Calculated properties

epsilon-FeSi in P2_13 by r2SCAN+D4, with PBEsol+U's ε∞ → static dielectric constant κ 56.6 [lab value: static permittivity 300 (single crystal, 20 K, infrared reflectivity with Kramers-Kronig analysis)]
LaPO4 in P2_1/c by r2SCAN+rVV10 → static dielectric constant κ 11.7 [lab value: static permittivity 11.1 (ceramic, at microwave frequency)]
corundum-type Ta2Mg4O9 in P-3c1 by HSEsol → static dielectric constant κ 11.6 [lab value: static permittivity 14 (ceramic, at microwave frequency, sintered at 1200 C)]
CuSr2O2Br2 in I4/mmm by r2SCAN+rVV10, with HSE06's ε∞ → static dielectric constant κ 8.6
CdCl2-type NiCl2 by r2SCAN+D4, with HSE06's ε∞ → static dielectric constant κ 5.2
α-Al2O3 by GGA-PBEsol → static dielectric constant κ 10.4 [lab value: static permittivity 9 (corundum, 298 K, at 60 Hz)]
SnCaSiO5 in C2/c by B3LYP → static dielectric constant κ 16.1 [lab value: static permittivity 11.4 (polycrystal, microwave dielectric measurement)]
rhombohedral KIO3 by r²SCAN → static dielectric constant κ 9.3 [lab value: KIO3 (P1): static permittivity 10 (293 K, at 100 kHz)]
GaN (gallium nitride) by HSE06+D3 → static dielectric constant κ 9.3 [lab value: static permittivity 9 (300 K)]
3C-SiC in F-43m by LDA → static dielectric constant κ 10.3 [lab value: static permittivity 9.7 (3C, 300 K)]
YVO4 (yttrium vanadium oxide) in I4_1/amd by revPBE → static dielectric constant κ 13.4 [lab value: static permittivity 9.9 (polycrystal, microwave dielectric measurement)]
CaTa2O6 in Pnma by r²SCAN → static dielectric constant κ 40.1 [lab value: CaTa2O6 (phase not stated): static permittivity 21.2 (microwave dielectric ceramic)]